First-principles data

We ran HSE06+D3(BJ) on trigonal VMoSSe3 in P3m1 and found that its volume is 18 Å³ per atom.

Measurements on ICl3 (P-1) at ambient pressure find a volume of 30.47 Å³/atom (diffraction). When triclinic ICl3 in P-1 (at 2 GPa) is calculated with r²SCAN+D3(BJ), the volume is 27 Å³ per atom.

We ran PBEsol on TlGaPBi in Cc and found that its volume is 29 Å³ per atom.

When monoclinic In5P3As2 in C2 is calculated with AM05, the volume is 27 Å³ per atom.